Task: estimate the N12-SX result for a (11-20) film of BaTiF6 (about 7 Å thick, with Cl for the outermost F).
Answer: theoretical smallest direct gap 4.122 eV

Task: estimate the HISS result for a (101)-oriented surface of Lu₂MoO₆ [I4̄2m] (11.6 Å thin film).
Answer: theoretical smallest direct gap 5.412 eV

Q: What does HSE06 give for a (112̄0)-oriented surface of HgAsP [P3m1] (5.2 Å thin film)?
A: The theoretical smallest direct gap is 1.373 eV.

Q: What does HSE06 give for a (100)-oriented surface of TlNbOF₄ [C2] (4.6 Å thin film)?
A: The theoretical smallest direct gap is 5.906 eV.

Q: What does r2SCAN give for MgBe2Se3 [Cc]?
A: The theoretical smallest direct gap is 3.450 eV.

Q: What does HSE03 give for CaLaCuTe₃ [P2₁/m]?
A: The theoretical smallest direct gap is 0.990 eV.

Task: estimate the HISS+SOC result for a nanosheet of CdI₂ [P3̄m1] (thickness of 2 layers).
Answer: theoretical smallest direct gap 3.645 eV
As measured, CdI2 (P63mc) has a smallest direct gap of 3.8 eV (at an unstated temperature, by optical reflectivity, on a single crystal).

Task: estimate the mBEEF result for a sheet of gamma-H4NBr [P4/nmm] (1 layer).
Answer: theoretical smallest direct gap 5.549 eV

Task: estimate the HSE06 result for a (110)-oriented surface of La₂OSe₂ [Cmc2₁] (8.0 Å thin film).
Answer: theoretical smallest direct gap 3.076 eV

Task: estimate the r2SCAN+rVV10 result for a nanosheet of InPbClI₂ [Cmcm] (thickness of 3 layers).
Answer: theoretical smallest direct gap 2.583 eV

Q: What does HSE06 give for a (001)-oriented surface of SnZnO₂ [P1̄] (13.3 Å thin film)?
A: The theoretical smallest direct gap is 2.427 eV.

Task: estimate the HSE06 result for a (010)-oriented surface of SrTiO₃ [P2₁/m] (7.7 Å thin film).
Answer: theoretical smallest direct gap 5.296 eV
When bulk SrTiO3 (cubic perovskite, Pm-3m) is measured, the smallest direct gap is 3.77 eV (single crystal, 300 K, spectroscopic ellipsometry).

Task: estimate the HSE06 result for the (010) surface of Sr2LuNbO6 [P21/c] (5.8 Å film).
Answer: theoretical smallest direct gap 4.349 eV

Task: estimate the SCAN+rVV10 result for the (100) surface of BeZnS2 [Pna21] (6.2 Å film).
Answer: theoretical smallest direct gap 3.650 eV

Q: What does HSE06 give for CaPtH₄ [Immm]?
A: The theoretical smallest direct gap is 2.537 eV and the hole mass (harmonic mean over directions) is 0.627 m_e.

Task: estimate the r2SCAN+D3(BJ) result for CaAlAsO [P6₃mc].
Answer: theoretical smallest direct gap 3.035 eV

Task: estimate the r2SCAN+rVV10 result for the (110) surface of MgZrN2 [I41/amd] (7.9 Å film).
Answer: theoretical smallest direct gap 1.007 eV

Task: estimate the HSE06 result for a (010)-oriented surface of ordered ZnS₀.₄Se₀.₂Te₀.₄ [Cm] (4.0 Å thin film).
Answer: theoretical smallest direct gap 3.562 eV

Task: estimate the HSE06 result for a (112̄0)-oriented surface of AlBiS₂ [R3̄m] (7.0 Å thin film).
Answer: theoretical smallest direct gap 0.728 eV

Task: estimate the HSE06 result for a (010)-oriented surface of Sr₂ZrSnO₆ [P2₁/c] (5.8 Å thin film).
Answer: theoretical smallest direct gap 4.316 eV

Task: estimate the r2SCAN+D3(BJ)-ATM result for a (100)-oriented surface of ZnO [Pnma] (19.8 Å thin film).
Answer: theoretical smallest direct gap 1.315 eV
In the lab, bulk ZnO (wurtzite, P63mc) shows a band gap of 3.37 eV (bulk).

Q: What does HSE06 give for ordered Cd₀.₅Zn₀.₅Se₀.₅Te₀.₅ [Cc]?
A: The theoretical smallest direct gap is 1.684 eV.

Q: What does r2SCAN+D3(BJ) give for ZrSe₃ [P2₁/m]?
A: The theoretical smallest direct gap is 0.899 eV.

Q: What does HSE03 give for the (010) surface of InGaAl3Sb5 [Cm] (4.4 Å film)?
A: The theoretical smallest direct gap is 1.768 eV.

Q: What does PBEsol give for ordered Cd₀.₆Zn₀.₄Se₀.₂Te₀.₈ [Imm2]?
A: The theoretical smallest direct gap is 0.646 eV.

Q: What does PBEsol give for MgLuAlO₄ [R3m]?
A: The theoretical smallest direct gap is 3.596 eV.

Task: estimate the HISS result for a (100)-oriented surface of ordered Mg₀.₄Cd₀.₆Te [Imm2] (6.9 Å thin film).
Answer: theoretical smallest direct gap 2.971 eV
In the lab, Mg0.4Cd0.6Te (alloy, F-43m) shows a band gap of 2.35 eV (film, 5 K).

Q: What does HSE06+D3 give for a nanosheet of HfSn₂Se₆ [R3̄] (1L)?
A: The theoretical smallest direct gap is 1.449 eV.

Task: estimate the BLYP result for a (110)-oriented surface of Ag₃PTe₄ [Pmn2₁] (11.3 Å thin film).
Answer: theoretical smallest direct gap 0.804 eV

Q: What does HSE12s give for a nanosheet of PtSe₂ [R3̄m] (thickness of 3 layers)?
A: The theoretical smallest direct gap is 1.474 eV.

Q: What does HSE06 give for a (112̄0)-oriented surface of Hf₂TiSiC₄ [P3m1] (8.5 Å thin film)?
A: The theoretical smallest direct gap is 1.539 eV.

Task: estimate the HSE12 result for the (010) surface of Ca2GaGeAs [P21/m] (4.1 Å film).
Answer: theoretical smallest direct gap 1.053 eV